Computed values

Formula & Symmetry & System & Functional & Remark & Result & lab value \\
\hline
trigonal N3 Ti1 V1 Zr1 & P3m1, #156 & - & LDA & - & computed electronic band gap 0.0 eV & - \\
monoclinic S3 Se5 Sn4 & Cm, #8 & - & r²SCAN+D3(BJ) & doubtful & electron band mass 0.44 m₀ & - \\
hexagonal H1 Se1 Y1 & P$\bar{6}$m2, #187 & uniaxially strained by +1.2% along [11$\bar{2}$0] & r²SCAN+rVV10 & - & strain energy 1.159 meV atom⁻¹; longitudinal stress in uniaxial tension (+) or compression (−) 1.921 GPa & - \\
hexagonal Ge1 Mg1 S6 Y2 & P$\bar{6}$m2, #187 & - & GGA-PBE & - & lattice constant a 4.233 angstrom; cell length c 15.28 angstrom; ρ$_{calc}$ 3.271 g/cc; average nearest-neighbour interatomic distance 2.526 angstrom; shortest Ge–neighbor distance in the first coordination shell 2.406 angstrom; longest Ge–neighbour distance in the first coordination sphere 2.444 angstrom & - \\
TaNb2WRu2 & P4mm & +0.75% biaxial strain in the (110) plane & r²SCAN & - & (110) out-of-plane strain -0.774 % & - \\
tetragonal Ga1 In1 Te2 & P4/mmm, #123 & - & r²SCAN & - & DOS within ~0.2 eV of E$_F$ 0.428 states/eV per atom; mean magnitude of the group velocity on the Fermi surface 8.370 10⁵ m/s & - \\
cubic perovskite lead metastannate & - & at p = 3 GPa & GGA-PBE & - & lattice constant a 4.088 angstrom; ρ$_{calc}$ 9.085 g/cc; average nearest-neighbour interatomic distance 2.214 angstrom; shortest Sn–neighbor distance in the first coordination shell 2.044 angstrom; longest Sn–neighbour distance in the first coordination sphere 2.044 angstrom; volumetric change -1.910 % & PbSnO3 (phase not stated) at ambient pressure: density = 8.1 g/cm³ \\
NaLiTa2O6 & Amm2 & - & MACE-MPA-0+D3(BJ) (machine-learned potential) & - & average volume per atom 12 Å³ per atom & - \\
monoclinic Fe1 Ni3 & C2/m, #12 & - & GGA-PBEsol & - & DOS within ~0.2 eV of E$_F$ 1.179 states/eV per atom; mean magnitude of the group velocity on the Fermi surface 2.541 10⁵ m/s; spin polarization near E$_F$ -72.38 %; maximum site-projected spin moment 2.611 Bohr magnetons & Fe1 Ni3 (Pm-3m): ordered moment = 3 μB (for Fe, ordered alloy, approximate value, neutron scattering) \\
tetragonal Ba1 Ge1 Mn1 & P4/nmm, #129 & ε$_{biax}$ = -0.8% in the (001) plane & vdW-DF-cx & - & net spin moment 0.0 μB per atom & - \\
monoclinic HfO$_2$ (hafnium oxide) & C2/m, #12 & - & GGA-PBE & - & formation energy per atom -3.5 eV/atom & HfO2 (phase not stated): formation enthalpy = -273.6 kcal/mol (298.15 K, combustion calorimetry) \\
hcp lithium & - & ε$_{biax}$ = +1.2% in the (11$\bar{2}$0) plane & MEAM (force field) & - & average volume per atom 22 Å³ per atom & unstrained Li (P63/mmc): volume = 21.34 Å³/atom (78 K, diffraction) \\
trigonal S1 Se3 V1 W1 & P3m1, #156 & ε$_{biax}$ = +2% in the (0001) plane & PBE+D3(BJ) & - & net spin moment 0.2 μB per atom & - \\
Sn2Ge5Si & P3m1 & +2.4% shear strain between [0001] and [11-20] & GFN1-xTB (tight binding) & - & strain energy 0.988 meV atom⁻¹; σ$_{shear}$ 0.508 GPa & - \\
orthorhombic Ge1 Si2 Sn1 & Pmm2, #25 & - & LDA & - & average volume per atom 23 Å³ per atom & - \\
SnGeSb2TeSe4 & Cm & - & HSE06@PBE & doubtful: the step to a band edge, which was taken from another method's bands, may not hold here & computed electronic band gap 0.2 eV & - \\
HfTi2Nb3N6 & C2/m & - & GGA-PBE & doubtful: it includes the strain energy of another functional's geometry & formation energy per atom -1.4 eV/atom & - \\
GaAlNAs & P3m1 & - & GGA-PBEsol & - & average volume per atom 16 Å³ per atom & - \\
tetragonal strontium stannate & - & - & GGA-PBE & - & computed electronic band gap 1.9 eV & SrSnO3 (Pnma): band gap = 3.93 eV \\
trigonal Co2 Pd1 & P$\bar{3}$m1, #164 & ε$_{biax}$ = -1% in the (0001) plane & GGA-PBEsol & without LO-TO splitting & top zone-centre optical mode 298 cm^-1 & - \\
orthorhombic Li1 S1 Sc1 Te1 & Pmm2, #25 & ε$_{biax}$ = -3% in the (001) plane & BLYP & - & average volume per atom 23 Å³ per atom & - \\
rhombohedral C4 Mo1 Ta2 V1 & R$\bar{3}$m, #166 & ε$_{biax}$ = +1% in the (0001) plane & r²SCAN & - & DOS within ~0.2 eV of E$_F$ 0.337 states/eV per atom & - \\
B2NSb & P-6m2 & - & vdW-DF & - & average volume per atom 18 Å³ per atom & - \\
TiSiC2 & P3m1 & +1% biaxial strain in the (0001) plane & MACE-MPA-0 (machine-learned potential) & - & strain energy 2.666 meV atom⁻¹; average in-plane stress (tensile positive) 3.540 GPa & - \\
monoclinic Cl3 I2 Na5 & C2/m, #12 & ε$_{biax}$ = -0.5% in the (001) plane & GGA-PBE & - & longest Na–neighbour distance in the first coordination sphere 3.298 angstrom; (001) out-of-plane strain 0.393 % & - \\
hexagonal ZrN (zirconium nitride) & P6$_3$/mmc, #194 & ε$_{biax}$ = -1% in the (11$\bar{2}$0) plane & SCAN & - & DOS within ~0.2 eV of E$_F$ 0.252 states/eV per atom; strain energy 4.512 meV atom⁻¹; average in-plane stress (tensile positive) -5.936 GPa & - \\
cubic Mg1 Pd1 & Pm$\bar{3}$m, #221 & keeping the MgAg lattice & GGA-PBEsol & without LO-TO splitting & top zone-centre optical mode 190 cm^-1 & - \\
orthorhombic C1 N4 Nb3 Ti2 & Immm, #71 & ε$_{biax}$ = +1.2% in the (010) plane & GGA-PBEsol & doubtful & strain energy 6.387 meV atom⁻¹ & - \\
wurtzite aluminum arsenide & P6$_3$mc, #186 & - & GFN1-xTB (tight binding) & - & lowest zone-centre optic mode frequency (negative when imaginary) 38.24 cm^-1 & - \\
orthorhombic Mo1 W1 & Cmmm, #65 & ε$_{biax}$ = -3% in the (100) plane & GGA-PBE & - & longest Mo–neighbour distance in the first coordination sphere 2.717 angstrom; (100) out-of-plane strain 2.388 % & - \\
Nb1 Te4 W1 & - & two-dimensional crystal, uniaxial strain of +3% in the sheet plane, transverse to the shortest primitive vector & GGA-PBE & - & DOS within ~0.2 eV of E$_F$ 0.694 states/eV per atom; strain energy 7.662 meV atom⁻¹; uniaxial stress as force per unit width (positive for tension) 2.045 N/m & - \\
tetragonal Cd2 Cu1 Ga1 S4 & I$\bar{4}$2m, #121 & - & PET-MAD-S 1.6 (machine-learned potential) & - & lowest zone-centre optic mode frequency (negative when imaginary) 61.14 cm^-1 & - \\